| Formula | Space group | Theory | Atomic volume [A^3/atom] | lab value |
|---|---|---|---|---|
| orthorhombic TiGeO4 | Pmmm | DFT (r2SCAN) | 9.9 | - |
| cubic Ti2RuRh | Fm-3m | DFT (r2SCAN) | 14.5 | - |
| orthorhombic Sr4NiPdCu2 | Pmma | DFT (r2SCAN) | 31.1 | - |
| monoclinic Nb3AsTeI5 | Pm | r2SCAN+rVV10 | 34.0 | - |
| AgCdVO4 | Cmcm | DFT (r2SCAN) | 14.2 | AgCdVO4 (Pnma): volume = 13.29 Å³/atom (diffraction) |
| orthorhombic Mg2Pd | Pnma | DFT (r2SCAN) | 17.5 | - |
| orthorhombic BaTeF6 | Fdd2 | DFT (r2SCAN) | 16.1 | volume = 16.11 Å³/atom (diffraction) |
| Ce3SnC | Pm-3m | r2SCAN+rVV10 | 24.8 | - |
| rhombohedral NaInS2 | R-3m | hybrid DFT (HSE06) | 21.0 | volume = 20.76 Å³/atom (diffraction) |
| Li2CuAl2 | I41/amd | DFT-PBE | 16.2 | - |
| tetragonal SrLaNi4P4 | P4/nmm | DFT (r2SCAN) | 16.4 | - |
| tetragonal LiCu2VO4 | P-42m | DFT (r2SCAN) | 11.1 | - |
| rhombohedral InHfS2 | R-3m | DFT-PBEsol | 22.1 | - |
| KAcSn2O6 | Cm | DFT (r2SCAN) | 13.6 | - |
| tetragonal Ba2BiScO5 | I4mm | DFT (r2SCAN) | 16.8 | - |
| tetragonal BaIr2B2 | I4/mmm | DFT (r2SCAN) | 17.8 | - |
| tetragonal Pd4HgIn3 | P4/mmm | DFT-PBEsol | 17.1 | - |
| tetragonal Li5Hg2Bi5 | I4mm | r2SCAN+rVV10 | 23.5 | - |
| Ba2GeS3F2 | Pnma | DFT (r2SCAN) | 23.0 | - |
| Ag2IrBr6 | P-31m | vdW-DF3-opt2 | 26.6 | - |
| tetragonal Ti3O4 | I4/mmm | DFT (r2SCAN) | 9.9 | - |
| monoclinic BiSbS2I2 | P2_1/m | r2SCAN+rVV10 | 30.6 | - |
| perovskite BaZrS3 | - | DFT (r2SCAN) | 25.2 | - |
| LiCu3Be2 | P4/mmm | DFT (r2SCAN) | 10.6 | - |